DFT results

Within DFT-PBE, HfNb4N5 in I4/mmm (+1.5% uniaxial strain along [001], other dimensions held) is found to have a mean nearest-neighbour (NN) spacing of 2.217 Å, a shortest Nb–neighbor distance in the first coordination shell of 2.225 Å and a distance from Nb to its farthest first-shell neighbor of 2.473 Å.

Ga4TeSe2S in R3m was studied in PET-MAD-S 1.6+D3(BJ) (machine-learned potential), where its lowest optical-branch frequency at the BZ center (negative for an imaginary mode) equals 20.22 cm⁻¹.

Within DFT-PBEsol, CaCdGeP2 in P63mc (+1% uniaxial strain along [11-20]) (remark: without LO-TO splitting) is found to have a top zone-centre optical mode of 304 cm⁻¹.

Within SevenNet-0 (machine-learned potential), hcp Sn (remark: doubtful: it includes the strain energy of another functional's geometry) is found to have a relative energy (diamond lattice taken as zero) of 29.46 meV atom⁻¹.

rhombohedral GeSe in R3m was studied in PW91, where its calculated direct gap E_g,dir equals 0.484 eV. Measurements on GeSe (orthorhombic layered, Pnma) find a smallest direct gap of 1.21 eV (300 K, photoreflectance).

monoclinic AlNbO4 (+1% uniaxial strain along [100]) was studied in DFT-PBE, where its ΔE vs. the undeformed cell equals 0.736 meV atom⁻¹ and its uniaxial normal stress (compression negative) equals 2.035 GPa.

Ti4NbN5 in R-3m was studied in PET-OMAD-S (machine-learned potential), where its incompressibility equals 280 GPa.

WRuP2I2 in P-6m2 was studied in DFT-PBE, where its electronic density of states near the Fermi level (within about 0.2 eV) equals 0.824 states/eV per atom.

Within PW91, AlVO4 in Cmmm is found to have a calculated direct gap E_g,dir of 0.203 eV.

A freestanding sheet of GaSe (+0.5% uniaxial strain along a shortest lattice vector) was studied in HSE06@PBE, where its calculated direct gap E_g,dir equals 2.635 eV.

beta-MgCl2 in P-3m1 (+1.5% biaxial strain in the (0001) plane) was studied in PBEsol+D3(BJ), where its harmonic average of the effective mass of holes over crystal directions equals 0.940 m₀, its ΔE vs. the undeformed cell equals 2.629 meV atom⁻¹ and its average in-plane normal stress (+ tensile, − compressive) equals 1.246 GPa.

Within DFT-PBE, Al3PAs2 in Imm2 (-1% uniaxial strain along [100]) is found to have a calculated direct gap E_g,dir of 1.557 eV.

Within DFT-PBEsol, SrPt2 in Fd-3m is found to have a calculated energy band gap of 0.0 eV. As measured, it has a band gap of 0 eV (C15, a metal, no gap).

Within rigid-ion Morse (force field), Li2MgZrO4 in I-4m2 (-0.8% uniaxial strain along [001]) is found to have a mean atomic volume of 10 Å^3/atom.

Within DFT-PBEsol, MgZn2S2Se in P3m1 is found to have a θ_D from elastic constants of 302.4 K.

Within DFT-r2SCAN, Mo2CoNiSi2 in R-3m (+2% biaxial strain in the (0001) plane) is found to have an electronic density of states near the Fermi level (within about 0.2 eV) of 0.531 states/eV per atom.

Within BLYP, SrBi2O6 in P-31m (-3% uniaxial strain along [0001]) is found to have a lowest optical-branch frequency at the BZ center (negative for an imaginary mode) of 67.69 cm⁻¹.

Within DFT (LDA), In4AsN3 in P-43m is found to have a mean atomic volume of 18 Å^3/atom.

PdCoNi2 in P-6m2 was studied in PET-OMat-S (machine-learned potential), where its elastic stiffness constant C44 equals 53.38 GPa, its Poisson's ratio ν_H in the Hill approximation equals 0.330, its polycrystalline longitudinal sound velocity equals 5.423 km/s, its polycrystalline transverse sound velocity equals 2.730 km/s and its θ_D from elastic constants equals 396.9 K.

Be2V2GeO7 in P-421m was studied in PBE+U, where its magnetic moment equals 0.0 μB per atom.

Within PBE+U, Sr2CoAlO5 in Ima2 is found to have a cell length a of 15.30 Å, a length of lattice vector b of 5.772 Å and a unit-cell parameter c of 5.434 Å.

GeSb2Se4 in I-4m2 was studied in PET-OMAD-S (machine-learned potential) (remark: without LO-TO splitting), where its top zone-centre optical mode equals 148 cm⁻¹.

Ag3Cu3Sn2 in R3m was studied in PET-OMat-S (machine-learned potential) (remark: without LO-TO splitting), where its top zone-centre optical mode equals 160 cm⁻¹.

A freestanding sheet of WZrS4 was studied in DFT-PBE, where its mean nearest-neighbour (NN) spacing equals 2.459 Å, its geometric thickness (center to center of the outermost atoms) equals 3.207 Å, its cell length a equals 3.339 Å, its length of lattice vector b equals 5.934 Å and its average Zr-site bond length (6 nearest neighbors) equals 2.566 Å.